Computed values

The (100) surface of Ag2SiSe3 (Cmc21) (18.0 Å film) was studied in hybrid DFT (HSE06), where its calculated smallest direct gap equals 2.009 eV. Pb<sub>3</sub>S<sub>2</sub>Se (001) (Immm, #71) (slab thickness = 12.7 Å) was studied in hybrid DFT (HSE06), where its calculated smallest direct gap equals 1.670 eV. Pb<sub>2</sub>SnSe<sub>3</sub> (010) (Cmmm, #65) (slab thickness = 9.1 Å) was studied in SCAN+rVV10, where its calculated smallest direct gap equals 0.416 eV. Experimentally, Pb2SnSe3 (alloy, Fm-3m) has a band gap of 0.1 eV (film, doped, 2 K, infrared Landau-level magneto-spectroscopy). NaCdPS<sub>4</sub> (100) (I-4, #82) (slab thickness = 12.8 Å) was studied in hybrid DFT (HSE06), where its calculated smallest direct gap equals 3.655 eV. Within r2SCAN+D3(BJ), MgTe (R-3m) is found to have a calculated smallest direct gap of 2.821 eV. Measurements on MgTe (F-43m) find a band gap of 3.6 eV. A freestanding sheet of InPbClI<sub>2</sub> (Cmcm, #63) (2 layers thick) was studied in r2SCAN+rVV10, where its calculated smallest direct gap equals 2.771 eV. Within hybrid DFT (HSE06), Li<sub>3</sub>Ba<sub>2</sub>NbN<sub>4</sub> (001) (C2/c, #15) (slab thickness = 9.6 Å) is found to have a calculated smallest direct gap of 2.350 eV. K<sub>2</sub>HfH<sub>6</sub> (10-10) (P-62m, #189) (slab thickness = 21.7 Å) was studied in hybrid DFT (HSE06), where its calculated smallest direct gap equals 4.014 eV. Mg<sub>2</sub>Cd<sub>3</sub>Se<sub>3</sub>Te<sub>2</sub> (R3m, #160) was studied in DFT (LDA), where its calculated smallest direct gap equals 0.198 eV. A freestanding sheet of YFBr<sub>2</sub> (Immm, #71) (3 layers thick) was studied in HSEsol, where its calculated smallest direct gap equals 5.016 eV. The (100) surface of RbLiZnO2 (I-4m2) (5.2 Å film) was studied in r2SCAN+D3(BJ), where its calculated smallest direct gap equals 1.326 eV. Fr<sub>2</sub>HgF<sub>2</sub>Cl<sub>2</sub> (100) (I4/mmm, #139) (slab thickness = 5.0 Å) was studied in HISS, where its calculated smallest direct gap equals 5.709 eV. Mg<sub>6</sub>Bi<sub>2</sub>N (111) (Fm-3m, #225) (slab thickness = 10.4 Å) was studied in DFT-PBEsol (remark: doubtful: the gap is so narrow that the bands may be crossed or inverted), where its calculated smallest direct gap equals 0.456 eV. SrCaMgAsSb (Cmc2<sub>1</sub>, #36) was studied in BLYP, where its calculated smallest direct gap equals 1.330 eV. Ba<sub>2</sub>Zn<sub>2</sub>SiSn (11-20) (P-6m2, #187) (slab thickness = 9.0 Å) was studied in hybrid DFT (HSE06), where its calculated smallest direct gap equals 0.519 eV. Ga<sub>4</sub>SiO<sub>8</sub> (C2/m, #12) was studied in DFT (r2SCAN), where its calculated smallest direct gap equals 3.428 eV. Cs<sub>3</sub>H<sub>2</sub>F (100) (I4/mmm, #139) (slab thickness = 10.8 Å) was studied in HSEsol, where its calculated smallest direct gap equals 2.727 eV. Within hybrid DFT (HSE06), ordered CdS<sub>0.75</sub>Te<sub>0.25</sub> (11-20) (R3m, #160) (slab thickness = 10.6 Å) is found to have a calculated smallest direct gap of 1.924 eV. IrSbS (010) (Pca2<sub>1</sub>, #29) (slab thickness = 18.1 Å) was studied in hybrid DFT (HSE06), where its calculated smallest direct gap equals 1.008 eV. Within r2SCAN+rVV10, the (010) surface of TeO2 (Fdd2) (10.6 Å film) is found to have a calculated smallest direct gap of 3.860 eV. In the lab, bulk TeO2 (alpha-TeO2 (paratellurite), P41212) shows a smallest direct gap of 3.79 eV (powder, diffuse reflectance spectroscopy). Within DFT-PBEsol, ScPd<sub>4</sub>Au<sub>3</sub> (100) (I4/mmm, #139) (slab thickness = 8.2 Å) (remark: doubtful: the gap is so narrow that the bands may be crossed or inverted) is found to have a calculated smallest direct gap of 0.145 eV. Within HISS+SOC, LaYCu<sub>2</sub>O<sub>4</sub> (11-20) (P-3m1, #164) (slab thickness = 3.7 Å) is found to have a calculated smallest direct gap of 4.266 eV. Within HISS+SOC, the (100) surface of Mg2ZnSSe2 (Cmc21) (12.3 Å film) is found to have a calculated smallest direct gap of 4.009 eV. Within HSE12s, ordered Cd<sub>0.5</sub>Zn<sub>0.5</sub>S (I-42d, #122) is found to have a calculated smallest direct gap of 2.720 eV.